Simulation summary

As2 Ge2 Mg1 [I41/amd, No. 141] was studied in r²SCAN, where its shear modulus equals 27 GPa and its Young's modulus equals 70 GPa.
Within r²SCAN, Ba1 Cu1 Fe1 O5 Y1 [P4mm, No. 99] is found to have an energy of formation of -2.44 eV per atom.
Cu3 Li4 Na7 Sn1 Te9 [C2221, No. 20] was studied in HSEsol, where its energy of formation equals -0.79 eV per atom.
The (131) surface of La2Fe3CoGe4 [C222] (no spin) was studied in GGA-PBEsol, where its surface energy equals 1.52 J/m².
Within HSE, Ag5 As4 Cs5 Zn1 [P21/m, No. 11] is found to have a theoretical band gap of 2.05 eV.
Bi1 Cd1 Na1 [Pnma, No. 62] was studied in r²SCAN+rVV10, where its energy of formation equals -0.32 eV per atom.
zirconium(IV) nitride (Zr3N4) [Cmcm, No. 63] was studied in r²SCAN, where its volume equals 12.3 Å³ per atom. Experimentally, Zr3N4 (I-43d) has a volume of 10.94 Å³/atom (diffraction).
Within r²SCAN, the (112) face of ordered MgSe0.2S0.8 [I4/mmm, No. 139] is found to have a surface energy of 0.52 J/m².